Relaxed structures from a DFT study of Rh on Sc's site in Sc2O3 (Ia-3)

They can include metastable forms and reference structures, such as a clean host or a free molecule. Learned potentials proposed many of the starting structures, and made any amorphous part.

A periodic cell (O48RhSc31), relaxed in r2SCAN with forces of up to 0.14 eV/Å left:
80
Lattice="0 0 -9.8336 0 9.8336 0 9.8336 0 0" pbc="T T T"
Sc 0.031 0.024 -9.819
Sc 4.908 0.03 -9.831
Sc 7.372 7.038 -9.826
Sc 2.463 7.744 -9.827
O 3.456 1.306 -8.947
O 6.304 3.633 -8.901
O 1.394 6.211 -8.899
O 8.476 8.553 -8.896
O 8.896 1.397 -8.545
O 0.92 3.542 -8.549
O 5.831 6.329 -8.541
O 4.014 8.502 -8.506
O 6.204 0.944 -8.446
O 3.617 3.983 -8.444
O 8.535 5.866 -8.437
O 1.357 8.887 -8.43
Sc 4.902 2.45 -7.752
Sc 0.025 7.38 -7.721
Rh 2.868 -0.001 -7.379
Sc 2.101 4.918 -7.376
Sc 7.013 4.919 -7.377
Sc 7.732 9.832 -7.377
Sc 0.025 2.453 -7.033
Sc 4.902 7.387 -7.004
O 1.358 0.944 -6.328
O 4.016 1.329 -6.251
O 8.535 3.969 -6.321
O 3.619 5.853 -6.308
O 6.204 8.888 -6.307
O 5.832 3.507 -6.214
O 0.92 6.295 -6.204
O 8.897 8.435 -6.209
O 8.476 1.28 -5.859
O 1.395 3.623 -5.854
O 6.303 6.203 -5.852
O 3.451 8.529 -5.811
Sc 2.464 2.088 -4.93
Sc 7.372 2.797 -4.931
Sc 4.91 4.913 -4.92
Sc 9.822 4.903 -4.918
Sc 2.432 7.003 -4.913
Sc 7.38 7.726 -4.916
Sc 0.03 9.81 -4.936
Sc 4.908 9.805 -4.923
O 6.305 1.28 -3.992
O 3.521 3.62 -3.99
O 8.435 6.203 -3.978
O 1.383 8.532 -3.956
O 0.941 1.392 -3.65
O 8.883 3.515 -3.636
O 3.973 6.306 -3.626
O 5.856 8.43 -3.626
O 3.627 0.933 -3.538
O 6.204 3.973 -3.533
O 1.271 5.843 -3.516
O 8.549 8.9 -3.532
Sc 4.914 2.457 -2.82
Sc 9.826 7.376 -2.801
Sc 2.104 0.001 -2.461
Sc 7.027 0.001 -2.461
Sc 2.809 4.916 -2.461
Sc 7.718 4.916 -2.461
Sc 9.825 2.458 -2.12
Sc 4.915 7.376 -2.102
O 8.547 0.936 -1.389
O 1.272 3.988 -1.405
O 6.204 5.857 -1.389
O 3.628 8.901 -1.383
O 5.856 1.405 -1.295
O 3.972 3.526 -1.295
O 8.881 6.317 -1.286
O 0.94 8.443 -1.272
O 1.383 1.304 -0.964
O 8.434 3.63 -0.944
O 3.521 6.214 -0.932
O 6.306 8.555 -0.933
Sc 7.379 2.109 -0.004
Sc 2.433 2.832 -0.006
Sc 4.909 4.92 -0.001
Sc 9.821 4.93 -0.004

A periodic cell (O48RhSc31, charge +2, atomic moments summing to 1.9 μB), relaxed in r2SCAN with forces of up to 0.10 eV/Å left:
80
Lattice="0 0 -9.8336 0 9.8336 0 9.8336 0 0" pbc="T T T"
Sc 7.382 7.045 -9.83
O 6.306 3.644 -8.899
O 1.387 6.248 -8.88
O 8.497 8.558 -8.891
O 3.417 1.244 -8.837
O 8.893 1.397 -8.552
O 0.924 3.551 -8.555
O 6.191 0.955 -8.453
O 3.623 3.96 -8.451
O 5.82 6.35 -8.549
O 3.966 8.564 -8.455
O 8.528 5.87 -8.429
O 1.39 8.959 -8.362
Sc 4.941 2.491 -7.746
Sc 9.819 7.351 -7.702
Rh 2.851 0.002 -7.378
Sc 7.723 0 -7.378
Sc 2.109 4.916 -7.378
Sc 7.021 4.917 -7.378
Sc 9.818 2.483 -7.054
Sc 4.938 7.342 -7.007
O 1.387 0.877 -6.391
O 3.964 1.272 -6.3
O 8.527 3.964 -6.323
O 3.623 5.872 -6.305
O 6.191 8.878 -6.303
O 5.819 3.486 -6.205
O 0.922 6.281 -6.201
O 8.891 8.435 -6.203
O 8.496 1.275 -5.865
O 1.386 3.586 -5.875
O 6.306 6.188 -5.857
O 3.414 8.592 -5.92
Sc 2.457 2.103 -4.904
Sc 7.379 2.788 -4.926
Sc 4.909 4.911 -4.912
Sc 9.821 4.894 -4.914
Sc 2.413 6.992 -4.904
Sc 7.385 7.703 -4.915
Sc 4.955 9.812 -4.885
Sc 9.828 9.794 -4.901
O 6.308 1.269 -3.994
O 3.517 3.615 -3.989
O 8.447 6.199 -3.973
O 1.401 8.531 -3.959
O 0.952 1.391 -3.671
O 3.639 0.932 -3.552
O 8.879 3.512 -3.64
O 3.965 6.315 -3.633
O 5.858 8.434 -3.627
O 6.2 3.967 -3.534
O 1.282 5.841 -3.528
O 8.557 8.889 -3.527
Sc 4.917 2.465 -2.813
Sc -0.001 7.36 -2.787
Sc 2.122 0.001 -2.462
Sc 7.045 0 -2.46
Sc 2.805 4.915 -2.461
Sc 7.712 4.917 -2.46
Sc 0 2.474 -2.134
Sc 4.916 7.369 -2.109
O 8.557 0.945 -1.395
O 1.282 3.993 -1.393
O 6.199 5.868 -1.388
O 3.638 8.903 -1.368
O 5.859 1.403 -1.293
O 3.966 3.519 -1.288
O 8.881 6.321 -1.281
O 0.954 8.443 -1.25
O 1.4 1.301 -0.963
O 8.447 3.634 -0.949
O 3.516 6.219 -0.933
O 6.308 8.564 -0.927
Sc 4.956 0.023 -0.038
Sc 9.827 0.04 -0.021
Sc 7.387 2.13 -0.006
Sc 2.412 2.841 -0.02
Sc 4.91 4.924 -0.009
Sc 9.82 4.938 -0.006
Sc 2.458 7.732 -0.015

A periodic cell (O48RhSc31, charge +4), relaxed in r2SCAN:
80
Lattice="0 0 -9.8336 0 9.8336 0 9.8336 0 0" pbc="T T T"
O 6.314 3.638 -8.892
O 1.39 6.251 -8.884
O 8.499 8.551 -8.898
O 3.324 1.164 -8.763
O 8.88 1.392 -8.563
O 0.916 3.562 -8.572
O 5.825 6.34 -8.564
O 6.172 0.954 -8.452
O 3.971 8.553 -8.476
O 3.625 3.917 -8.446
O 8.53 5.869 -8.44
O 1.403 8.942 -8.364
Sc 4.957 2.494 -7.713
Sc 9.802 7.336 -7.702
Rh 2.793 0.005 -7.376
Sc 2.11 4.91 -7.389
Sc 7.031 4.917 -7.382
Sc 7.722 9.831 -7.385
Sc 9.792 2.503 -7.072
Sc 4.952 7.333 -7.053
O 1.406 0.89 -6.407
O 3.966 1.279 -6.286
O 8.528 3.964 -6.329
O 3.62 5.904 -6.324
O 6.167 8.876 -6.316
O 5.828 3.494 -6.206
O 0.915 6.261 -6.202
O 8.882 8.431 -6.207
O 3.309 8.654 -6.005
O 8.503 1.277 -5.876
O 1.383 3.575 -5.891
O 6.31 6.19 -5.877
Sc 4.985 0.013 -4.885
Sc 2.475 2.125 -4.892
Sc 7.382 2.788 -4.926
Sc 4.919 4.919 -4.918
Sc 9.81 4.883 -4.92
Sc 2.394 6.963 -4.902
Sc 7.384 7.689 -4.922
Sc 9.801 9.798 -4.893
O 6.319 1.268 -3.999
O 3.528 3.623 -3.992
O 8.445 6.19 -3.982
O 1.438 8.54 -4.006
O 0.962 1.387 -3.666
O 3.649 0.931 -3.559
O 8.882 3.504 -3.641
O 3.957 6.319 -3.647
O 5.869 8.438 -3.642
O 6.2 3.966 -3.544
O 1.286 5.841 -3.531
O 8.573 8.884 -3.53
Sc 4.928 2.466 -2.805
Sc 9.828 7.352 -2.787
Sc 2.818 4.91 -2.466
Sc 7.703 4.913 -2.468
Sc 2.144 9.829 -2.468
Sc 7.053 9.83 -2.467
Sc 9.828 2.471 -2.149
Sc 4.925 7.363 -2.131
O 8.574 0.943 -1.408
O 1.286 3.984 -1.402
O 6.198 5.861 -1.394
O 3.651 8.898 -1.381
O 5.868 1.388 -1.296
O 3.964 3.508 -1.286
O 8.883 6.324 -1.297
O 0.965 8.441 -1.272
O 8.445 3.635 -0.957
O 1.437 1.286 -0.935
O 3.526 6.206 -0.943
O 6.321 8.557 -0.94
Sc 4.984 9.812 -0.051
Sc 9.81 0.029 -0.038
Sc 7.383 2.137 -0.02
Sc 2.397 2.858 -0.039
Sc 4.919 4.91 -0.02
Sc 9.81 4.945 -0.016
Sc 7.384 7.035 -0.012
Sc 2.478 7.712 -0.03

A periodic cell (O48RhSc31, charge -2), relaxed in r2SCAN with forces of up to 0.11 eV/Å left:
80
Lattice="0 0 -9.8336 0 9.8336 0 9.8336 0 0" pbc="T T T"
Sc 4.861 0.007 -9.76
Sc 4.897 4.948 -9.814
Sc 9.815 4.925 -9.82
Sc 7.372 7.028 -9.812
O 3.653 1.421 -9.078
O 6.293 3.643 -8.901
O 1.383 6.215 -8.906
O 8.421 8.554 -8.9
O 8.87 1.411 -8.568
O 0.922 3.518 -8.551
O 1.194 9.015 -8.615
O 5.864 6.324 -8.522
O 3.887 8.312 -8.478
O 6.21 0.93 -8.421
O 3.605 4.02 -8.446
O 8.553 5.869 -8.432
Sc 4.865 2.428 -7.731
Sc 0.082 7.452 -7.706
Sc 2.078 4.904 -7.38
Sc 7.031 4.926 -7.37
Sc 7.734 9.83 -7.384
Rh 2.485 9.093 -7.104
Sc 0.035 2.389 -7.035
Sc 4.893 7.393 -6.96
O 1.294 0.822 -6.279
O 8.565 3.943 -6.33
O 3.602 5.827 -6.304
O 6.234 8.908 -6.319
O 5.897 3.565 -6.216
O 0.868 6.215 -6.217
O 8.873 8.42 -6.199
O 4.106 1.561 -6.086
O 8.449 1.277 -5.862
O 1.396 3.562 -5.868
O 6.302 6.209 -5.832
O 3.736 8.48 -5.529
Sc 2.499 2.053 -4.956
Sc 2.415 7.05 -4.984
Sc 4.968 0.084 -4.949
Sc 7.374 2.81 -4.937
Sc 4.897 4.905 -4.919
Sc 9.832 4.875 -4.924
Sc 7.365 7.728 -4.902
Sc 0.035 9.789 -4.933
O 3.508 3.622 -3.969
O 8.429 6.183 -3.985
O 6.359 1.315 -3.93
O 1.38 8.527 -3.944
O 0.931 1.38 -3.631
O 8.872 3.516 -3.63
O 3.981 6.291 -3.62
O 5.886 8.454 -3.605
O 3.643 0.947 -3.489
O 6.196 3.982 -3.521
O 1.278 5.843 -3.549
O 8.539 8.872 -3.504
Sc 4.913 2.463 -2.787
Sc 9.825 7.36 -2.82
Sc 2.105 0.007 -2.465
Sc 2.807 4.933 -2.475
Sc 7.708 4.921 -2.456
Sc 7.007 9.823 -2.44
Sc 0.002 2.471 -2.127
Sc 4.899 7.393 -2.117
O 8.513 0.987 -1.43
O 1.272 4.002 -1.406
O 6.194 5.865 -1.387
O 3.611 8.898 -1.364
O 5.838 1.377 -1.269
O 3.986 3.572 -1.301
O 8.882 6.309 -1.29
O 0.904 8.447 -1.33
O 1.368 1.309 -0.975
O 8.424 3.64 -0.939
O 3.505 6.226 -0.943
O 6.29 8.537 -0.912
Sc 9.782 0.025 -0.068
Sc 7.339 2.123 0
Sc 2.467 2.812 -0.013
Sc 2.416 7.749 -0.002

A periodic cell (O48RhSc31, charge -4), relaxed in r2SCAN with forces of up to 0.22 eV/Å left:
80
Lattice="0 0 -9.8336 0 9.8336 0 9.8336 0 0" pbc="T T T"
Sc 4.902 4.949 -9.817
Sc 9.821 4.945 -9.828
Sc 7.356 7.035 -9.799
Sc 2.527 7.807 -9.675
O 3.68 1.441 -9.122
O 1.37 6.21 -8.951
O 6.3 3.636 -8.91
O 8.414 8.554 -8.903
O 4.288 8.366 -8.753
O 8.883 1.42 -8.575
O 0.925 3.546 -8.557
O 1.195 9 -8.554
O 6.235 0.969 -8.452
O 3.602 4.025 -8.452
O 8.538 5.842 -8.451
O 5.864 6.272 -8.518
Sc 4.861 2.419 -7.747
Sc 0.107 7.452 -7.681
Sc 7.714 0.007 -7.389
Sc 7.008 4.94 -7.367
Sc 2.073 4.95 -7.381
Sc 0.009 2.451 -7.034
Sc 4.768 7.445 -7.029
Rh 2.398 8.808 -6.96
O 1.263 1.075 -6.317
O 8.534 3.972 -6.3
O 3.597 5.742 -6.263
O 6.198 8.935 -6.338
O 5.883 3.561 -6.219
O 0.785 6.163 -6.218
O 8.827 8.418 -6.225
O 4.088 1.541 -6.113
O 8.432 1.275 -5.884
O 1.394 3.647 -5.845
O 6.285 6.228 -5.841
O 3.744 8.414 -5.452
Sc 0.17 9.735 -5.074
Sc 4.938 0.077 -4.96
Sc 2.477 2.098 -4.985
Sc 7.369 2.801 -4.95
Sc 2.368 7.026 -5.015
Sc 4.904 4.937 -4.915
Sc 9.816 4.88 -4.898
Sc 7.346 7.742 -4.929
O 6.338 1.317 -3.97
O 3.51 3.646 -3.962
O 8.406 6.199 -3.963
O 1.392 8.51 -3.892
O 0.948 1.367 -3.645
O 8.86 3.498 -3.625
O 3.997 6.288 -3.587
O 5.893 8.467 -3.621
O 8.569 8.891 -3.554
O 3.634 0.971 -3.506
O 6.206 3.981 -3.519
O 1.256 5.845 -3.521
Sc 4.909 2.475 -2.815
Sc 9.823 7.396 -2.795
Sc 7.061 0.009 -2.496
Sc 7.707 4.926 -2.457
Sc 2.812 4.958 -2.461
Sc 2.103 9.832 -2.461
Sc 0.019 2.452 -2.142
Sc 4.899 7.415 -2.112
O 8.553 0.977 -1.432
O 1.278 3.992 -1.416
O 6.195 5.868 -1.387
O 3.63 8.928 -1.418
O 5.914 1.439 -1.33
O 3.987 3.576 -1.31
O 8.867 6.322 -1.283
O 0.925 8.453 -1.289
O 1.379 1.312 -0.963
O 8.439 3.644 -0.956
O 6.375 8.561 -1
O 3.517 6.237 -0.921
Sc 4.93 0.048 -0.015
Sc 9.813 0.006 -0.038
Sc 7.375 2.137 -0.011
Sc 2.468 2.823 -0.008

A periodic cell (O48RhSc31, charge -3, atomic moments summing to 0.9 μB), relaxed in r2SCAN with forces of up to 0.17 eV/Å left:
80
Lattice="0 0 -9.8336 0 9.8336 0 9.8336 0 0" pbc="T T T"
Sc 4.89 0.016 -9.797
Sc 9.823 4.938 -9.827
Sc 4.901 4.952 -9.821
Sc 7.371 7.033 -9.813
Sc 2.467 7.784 -9.783
O 3.668 1.433 -9.106
O 6.297 3.642 -8.91
O 1.389 6.216 -8.93
O 8.414 8.557 -8.905
O 8.879 1.418 -8.574
O 0.927 3.534 -8.559
O 4.084 8.349 -8.626
O 1.191 8.99 -8.592
O 3.607 4.022 -8.455
O 5.873 6.3 -8.527
O 6.223 0.949 -8.441
O 8.552 5.858 -8.446
Sc 4.865 2.423 -7.743
Sc 0.1 7.458 -7.694
Sc 7.729 0.008 -7.392
Sc 2.078 4.923 -7.385
Sc 7.024 4.934 -7.374
Sc 0.022 2.428 -7.034
Sc 4.86 7.422 -6.992
Rh 2.472 8.923 -7.021
O 1.259 0.981 -6.292
O 8.55 3.965 -6.314
O 3.608 5.793 -6.301
O 6.227 8.924 -6.332
O 5.89 3.567 -6.223
O 0.834 6.189 -6.222
O 8.861 8.433 -6.211
O 4.097 1.549 -6.105
O 8.43 1.284 -5.874
O 1.399 3.615 -5.86
O 6.302 6.224 -5.841
O 3.775 8.421 -5.468
Sc 4.959 0.084 -4.956
Sc 2.485 2.078 -4.978
Sc 2.395 7.043 -5.008
Sc 0.084 9.792 -4.992
Sc 7.37 2.814 -4.945
Sc 4.902 4.924 -4.924
Sc 9.828 4.883 -4.916
Sc 7.364 7.742 -4.917
O 3.513 3.637 -3.975
O 8.422 6.197 -3.978
O 6.351 1.321 -3.949
O 1.384 8.532 -3.935
O 0.938 1.383 -3.633
O 8.867 3.514 -3.628
O 3.994 6.288 -3.61
O 5.899 8.462 -3.613
O 3.64 0.961 -3.506
O 6.203 3.988 -3.524
O 1.271 5.852 -3.54
O 8.556 8.892 -3.53
Sc 4.912 2.472 -2.805
Sc 9.828 7.383 -2.817
Sc 2.106 0.009 -2.471
Sc 7.032 0.003 -2.465
Sc 2.812 4.946 -2.478
Sc 7.712 4.929 -2.459
Sc 0.01 2.467 -2.132
Sc 4.904 7.403 -2.124
O 8.533 0.985 -1.432
O 1.277 4.002 -1.417
O 6.198 5.868 -1.392
O 3.623 8.914 -1.405
O 5.873 1.407 -1.301
O 3.989 3.577 -1.311
O 8.883 6.32 -1.292
O 0.92 8.454 -1.321
O 1.375 1.311 -0.971
O 6.327 8.55 -0.953
O 8.432 3.646 -0.948
O 3.512 6.233 -0.942
Sc 9.801 0.016 -0.052
Sc 7.355 2.13 -0.009
Sc 2.47 2.819 -0.017

A periodic cell (O48RhSc31, charge -1, atomic moments summing to 1 μB), relaxed in r2SCAN:
80
Lattice="0 0 -9.8336 0 9.8336 0 9.8336 0 0" pbc="T T T"
Sc 4.912 0.009 -9.815
Sc 4.91 4.93 -9.828
Sc 7.367 7.03 -9.827
Sc 2.466 7.749 -9.812
O 3.652 1.42 -9.128
O 6.301 3.63 -8.903
O 1.389 6.207 -8.899
O 8.442 8.546 -8.897
O 8.896 1.398 -8.554
O 0.923 3.537 -8.552
O 5.842 6.324 -8.539
O 3.972 8.473 -8.513
O 1.255 8.865 -8.463
O 6.225 0.935 -8.441
O 3.614 4.004 -8.447
O 8.534 5.851 -8.442
Sc 4.885 2.426 -7.762
Sc 0.004 7.373 -7.72
Sc 7.736 -0.001 -7.378
Sc 2.098 4.917 -7.378
Sc 7.003 4.917 -7.377
Rh 2.7 9.831 -7.376
Sc 0.004 2.461 -7.037
Sc 4.883 7.407 -6.99
O 1.255 0.968 -6.293
O 8.534 3.983 -6.312
O 3.613 5.829 -6.31
O 6.226 8.898 -6.315
O 3.973 1.36 -6.239
O 5.841 3.512 -6.214
O 0.922 6.297 -6.203
O 8.897 8.435 -6.201
O 8.443 1.288 -5.859
O 1.388 3.627 -5.857
O 6.302 6.204 -5.851
O 3.652 8.417 -5.625
Sc 2.466 2.086 -4.943
Sc 7.365 2.803 -4.929
Sc 4.909 4.905 -4.927
Sc 9.828 4.91 -4.916
Sc 2.463 7.002 -4.903
Sc 7.372 7.723 -4.915
Sc 0.009 9.823 -4.92
Sc 4.914 9.825 -4.939
O 6.32 1.292 -3.976
O 3.52 3.616 -3.994
O 8.436 6.202 -3.977
O 1.381 8.537 -3.968
O 0.941 1.391 -3.633
O 8.885 3.519 -3.635
O 3.989 6.273 -3.606
O 5.88 8.438 -3.619
O 3.63 0.945 -3.529
O 6.205 3.979 -3.53
O 1.277 5.846 -3.513
O 8.549 8.892 -3.525
Sc 4.92 2.454 -2.811
Sc 9.832 7.376 -2.804
Sc 2.112 0.001 -2.462
Sc 7.027 0 -2.46
Sc 2.814 4.916 -2.461
Sc 7.719 4.917 -2.46
Sc 9.832 2.459 -2.118
Sc 4.919 7.38 -2.111
O 8.55 0.944 -1.397
O 1.276 3.989 -1.409
O 6.204 5.855 -1.391
O 3.628 8.89 -1.392
O 5.88 1.397 -1.302
O 3.99 3.561 -1.315
O 8.886 6.313 -1.287
O 0.941 8.443 -1.289
O 1.379 1.295 -0.953
O 8.436 3.631 -0.946
O 3.519 6.218 -0.929
O 6.319 8.541 -0.945
Sc 0.008 0.009 -0.001
Sc 7.372 2.11 -0.006
Sc 2.462 2.831 -0.02
Sc 9.827 4.923 -0.005

A periodic cell (O48RhSc31, charge +1, atomic moments summing to 1 μB), relaxed in r2SCAN:
80
Lattice="0 0 -9.8336 0 9.8336 0 9.8336 0 0" pbc="T T T"
Sc 7.377 7.034 -9.832
O 3.417 1.248 -8.853
O 6.307 3.636 -8.896
O 1.39 6.222 -8.894
O 8.486 8.552 -8.897
O 0.924 3.543 -8.551
O 8.893 1.398 -8.547
O 5.829 6.333 -8.547
O 3.992 8.514 -8.499
O 6.196 0.947 -8.447
O 3.621 3.966 -8.445
O 8.534 5.868 -8.433
O 1.378 8.913 -8.405
Sc 4.919 2.466 -7.734
Sc 0.007 7.364 -7.714
Sc 2.106 4.918 -7.376
Sc 7.018 4.919 -7.377
Rh 2.824 9.832 -7.38
Sc 7.731 9.832 -7.377
Sc 0.007 2.468 -7.04
Sc 4.92 7.369 -7.022
O 1.379 0.92 -6.352
O 3.992 1.316 -6.258
O 8.535 3.968 -6.323
O 3.621 5.871 -6.308
O 6.196 8.885 -6.308
O 5.829 3.502 -6.209
O 0.923 6.293 -6.202
O 8.893 8.434 -6.208
O 8.484 1.282 -5.859
O 1.391 3.612 -5.859
O 6.306 6.199 -5.857
O 3.416 8.585 -5.903
Sc 2.466 2.1 -4.914
Sc 7.378 2.8 -4.925
Sc 4.913 4.918 -4.916
Sc 9.822 4.903 -4.918
Sc 2.422 7.003 -4.909
Sc 7.378 7.717 -4.917
Sc 0.007 9.804 -4.918
Sc 4.931 9.824 -4.911
O 6.307 1.279 -3.993
O 3.523 3.623 -3.987
O 8.441 6.203 -3.976
O 1.396 8.534 -3.963
O 0.945 1.391 -3.656
O 8.887 3.515 -3.635
O 3.968 6.317 -3.634
O 5.854 8.436 -3.629
O 3.634 0.936 -3.539
O 6.204 3.973 -3.532
O 1.282 5.845 -3.525
O 8.552 8.9 -3.53
Sc 4.917 2.462 -2.814
Sc 9.829 7.37 -2.799
Sc 2.114 0.001 -2.461
Sc 7.028 0.001 -2.46
Sc 2.812 4.916 -2.46
Sc 7.717 4.916 -2.462
Sc 9.829 2.463 -2.122
Sc 4.917 7.372 -2.108
O 8.551 0.936 -1.391
O 1.282 3.987 -1.396
O 6.204 5.858 -1.39
O 3.635 8.9 -1.382
O 5.854 1.4 -1.292
O 3.968 3.515 -1.287
O 8.886 6.317 -1.287
O 0.944 8.444 -1.266
O 1.396 1.301 -0.957
O 8.44 3.63 -0.945
O 3.523 6.21 -0.936
O 6.308 8.555 -0.928
Sc 0.008 0.03 -0.005
Sc 4.932 0.01 -0.01
Sc 7.378 2.117 -0.003
Sc 2.423 2.832 -0.009
Sc 4.913 4.915 -0.005
Sc 9.822 4.931 -0.004
Sc 2.465 7.733 -0.01

A periodic cell (O48RhSc31, charge +3, atomic moments summing to 2.8 μB), relaxed in r2SCAN with forces of up to 0.12 eV/Å left:
80
Lattice="0 0 -9.8336 0 9.8336 0 9.8336 0 0" pbc="T T T"
O 6.311 3.648 -8.893
O 1.384 6.258 -8.877
O 8.509 8.556 -8.89
O 3.328 1.218 -8.795
O 8.889 1.396 -8.555
O 0.915 3.566 -8.561
O 5.819 6.351 -8.552
O 6.178 0.957 -8.452
O 3.977 8.573 -8.455
O 3.62 3.935 -8.447
O 8.528 5.874 -8.428
O 1.426 8.962 -8.349
Sc 4.96 2.506 -7.738
Sc 9.808 7.338 -7.692
Rh 2.862 0.003 -7.375
Sc 7.727 -0.001 -7.378
Sc 2.104 4.916 -7.379
Sc 7.029 4.918 -7.378
Sc 9.805 2.498 -7.065
Sc 4.956 7.329 -7.016
O 1.425 0.874 -6.404
O 3.978 1.264 -6.298
O 8.528 3.961 -6.325
O 3.619 5.896 -6.309
O 6.178 8.877 -6.304
O 5.82 3.487 -6.203
O 0.914 6.266 -6.196
O 8.887 8.437 -6.2
O 3.327 8.616 -5.959
O 8.509 1.278 -5.866
O 1.384 3.575 -5.88
O 6.31 6.186 -5.861
Sc 2.463 2.119 -4.888
Sc 7.385 2.791 -4.922
Sc 4.915 4.92 -4.907
Sc 9.811 4.888 -4.911
Sc 2.39 6.971 -4.892
Sc 7.388 7.694 -4.913
Sc 4.981 9.819 -4.869
Sc 9.818 9.79 -4.891
O 6.313 1.267 -3.997
O 3.52 3.62 -3.989
O 8.446 6.195 -3.971
O 1.416 8.534 -3.969
O 0.958 1.391 -3.671
O 3.646 0.93 -3.559
O 8.878 3.507 -3.636
O 3.959 6.318 -3.635
O 5.864 8.433 -3.626
O 6.198 3.965 -3.537
O 1.277 5.837 -3.523
O 8.562 8.891 -3.525
Sc 4.921 2.47 -2.807
Sc 9.828 7.359 -2.785
Sc 2.13 0 -2.462
Sc 2.809 4.916 -2.46
Sc 7.704 4.918 -2.46
Sc 7.049 9.833 -2.46
Sc 9.828 2.474 -2.137
Sc 4.919 7.364 -2.115
O 8.562 0.944 -1.397
O 1.277 3.996 -1.398
O 6.197 5.868 -1.385
O 3.644 8.905 -1.362
O 5.864 1.403 -1.294
O 3.96 3.515 -1.285
O 8.88 6.326 -1.286
O 0.96 8.443 -1.251
O 1.415 1.298 -0.954
O 8.446 3.638 -0.952
O 3.519 6.215 -0.933
O 6.312 8.566 -0.923
Sc 4.979 0.016 -0.053
Sc 9.82 0.043 -0.029
Sc 7.389 2.139 -0.008
Sc 2.39 2.86 -0.033
Sc 4.915 4.917 -0.015
Sc 9.811 4.944 -0.01
Sc 7.387 7.041 -0.001
Sc 2.464 7.718 -0.03

A periodic cell (O48RhSc31, charge -3, atomic moments summing to 1 μB), relaxed in r2SCAN with forces of up to 0.22 eV/Å left:
80
Lattice="0 0 -9.8336 0 9.8336 0 9.8336 0 0" pbc="T T T"
Sc 0.014 4.897 -9.816
Sc 4.937 4.916 -9.831
Sc 2.399 7.771 -9.797
Sc 4.904 9.832 -9.817
O 3.511 1.294 -8.87
O 6.311 3.604 -8.922
O 1.402 6.175 -8.894
O 8.236 8.367 -8.627
O 0.983 3.516 -8.529
O 8.554 5.776 -8.457
O 5.858 6.278 -8.537
O 4.023 8.447 -8.527
O 6.161 0.925 -8.417
O 8.754 1.602 -8.42
O 3.658 3.991 -8.429
O 1.373 8.738 -8.261
Sc 4.936 2.445 -7.733
Sc 0.004 7.39 -7.71
Sc 7.75 0.073 -7.392
Sc 2.127 4.919 -7.381
Sc 7.036 4.885 -7.406
Sc 2.799 9.81 -7.375
Sc 0.002 2.474 -7.015
Sc 4.955 7.387 -7.029
O 1.308 0.966 -6.321
O 8.552 4.005 -6.276
O 3.648 5.861 -6.309
O 6.226 8.91 -6.292
O 4.005 1.395 -6.195
O 5.872 3.515 -6.201
O 0.953 6.307 -6.202
O 8.934 8.455 -6.166
O 6.331 6.198 -5.862
O 8.471 1.307 -5.788
O 1.428 3.659 -5.837
O 3.556 8.538 -5.837
Sc 0.016 0.01 -4.916
Sc 4.94 0.002 -4.902
Sc 2.482 2.108 -4.93
Sc 7.402 2.806 -4.882
Sc 0.015 4.949 -4.905
Sc 4.937 4.917 -4.921
Sc 2.455 7.034 -4.917
Sc 7.401 7.743 -4.932
O 6.297 1.297 -3.995
O 3.544 3.632 -3.975
O 8.438 6.215 -3.977
O 1.392 8.547 -4.006
O 0.972 1.418 -3.689
O 8.936 3.568 -3.638
O 3.989 6.31 -3.635
O 5.857 8.416 -3.619
O 8.542 8.894 -3.583
O 3.64 0.929 -3.534
O 6.221 3.975 -3.52
O 1.306 5.873 -3.52
Sc 4.926 2.427 -2.809
Sc 9.813 7.442 -2.757
Sc 7.759 4.906 -2.452
Sc 2.092 0.009 -2.413
Sc 2.83 4.945 -2.446
Sc 7.05 9.765 -2.399
Sc 0.113 2.502 -2.144
Sc 4.888 7.382 -2.082
O 8.522 1.194 -1.774
O 1.337 4.073 -1.364
O 6.208 5.829 -1.417
O 3.623 8.911 -1.383
O 5.82 1.353 -1.293
O 4.011 3.543 -1.296
O 8.924 6.253 -1.3
O 1.035 8.381 -1.332
O 1.567 1.421 -1.107
O 8.477 3.656 -0.937
O 3.531 6.219 -0.921
O 6.186 8.473 -0.888
Rh 8.777 9.488 -0.419
Sc 7.457 2.062 -0.064
Sc 2.469 2.803 -0.015
Sc 7.413 7.009 -0.05
